Simulation summary

Task: estimate the LAK result for MnNi3S4 (P-43m, No. 215) ((110)-plane biaxial strain: -0.75%).
Answer: calculated bandgap energy 0.00 eV

Task: estimate the PBEsol result for ZnSnF6 (R-3, No. 148) ((0001)-plane biaxial strain: +1.5%).
Answer: calculated bandgap energy 3.74 eV

Q: What does HSE06 give for Pt7In (Fm-3m, No. 225)?
A: The calculated bandgap energy is 0.00 eV.

When Cu2ZnSiSe4 (Pmn21) is measured, the band gap is 2.35 eV (roughly, a direct gap, at room temperature, by electrolyte electroreflectance, on a single crystal).
Q: What does LDA give for stannite Cu2ZnSiSe4?
A: The calculated bandgap energy is 0.43 eV.

Task: estimate the PBE0 result for In3AlN4 (P-43m) (+1% biaxial strain in the (001) plane).
Answer: calculated bandgap energy 2.13 eV

Q: What does r2SCAN give for Rh2AlSi2 (C2/m, No. 12)?
A: The calculated bandgap energy is 0.00 eV.

Task: estimate the LDA result for SnSi7 (Pm, No. 6) (at the lattice parameters of GeSi7).
Answer: calculated bandgap energy 0.00 eV

Q: What does LDA give for Li2H6PtO6 (P-3, No. 147) ((0001)-plane biaxial strain: -2.25%)?
A: The calculated bandgap energy is 2.65 eV.

Q: What does HSE06 give for Pd3GeSi2 (P4/mmm, No. 123)?
A: The calculated bandgap energy is 0.00 eV.

When NaCl (Fm-3m) is measured, the band gap is 8.6 eV (298 K).
Q: What does GW (G₀W₀@PBE) give for halite (NaCl)?
A: The calculated bandgap energy is 8.13 eV.

Task: estimate the vdW-DF-cx result for Co3PtN (Pm-3m, No. 221) (+2% equibiaxial strain in (001), other strain components zero).
Answer: calculated bandgap energy 0.00 eV

Task: estimate the MS2 result for LaAgO3 (Ama2, No. 40) (at the lattice parameters of LaCuO3).
Answer: calculated bandgap energy 2.00 eV

Experiment gives YTaO4 (phase not stated) an optical gap of 5.2 eV (luminescence excitation spectrum).
Task: estimate the HSE06 result for YTaO4 (Cmc21, No. 36).
Answer: calculated bandgap energy 5.13 eV

Task: estimate the LDA result for Ge8S3Se4Te (R3m, No. 160) (remark: doubtful: the gap is so narrow that the bands may be crossed or inverted).
Answer: calculated bandgap energy 0.13 eV

Q: What does HSE06 give for SnPb5C2 (I-4, No. 82)?
A: The calculated bandgap energy is 0.00 eV.

Q: What does optB86b-vdW give for MgAgAs-type LuNiSb (at p = 4 GPa)?
A: The calculated bandgap energy is 0.20 eV.

Q: What does HSEsol give for In2GaSb3 (I-4m2, No. 119)?
A: The calculated bandgap energy is 0.19 eV.

Task: estimate the HSE06 result for CsTlIn2I4 (P2/m, No. 10).
Answer: calculated bandgap energy 2.67 eV

Measurements on unstrained SnTe (Fm-3m) find a band gap of 0.3 eV (0 K).
Task: estimate the HISS+SOC result for rock-salt SnTe (Fm-3m) (+3% uniaxial strain along [110]).
Answer: calculated bandgap energy 0.00 eV

Task: estimate the HSE06 result for Ca3Ta2O8 (C2/m, No. 12).
Answer: calculated bandgap energy 5.65 eV

Task: estimate the optB88-vdW result for Lu3YO (Pm-3m, No. 221) (at p = 0.5 GPa).
Answer: calculated bandgap energy 0.00 eV

Task: estimate the DD-r²SCANH result for H5NBr2 (Imm2, No. 44).
Answer: calculated bandgap energy 7.50 eV

Task: estimate the RS-DDH result for MgThN2 (Pmmn, No. 59).
Answer: calculated bandgap energy 1.99 eV

Q: What does HSE06 give for AuInSe2 (R3m)?
A: The calculated bandgap energy is 0.00 eV.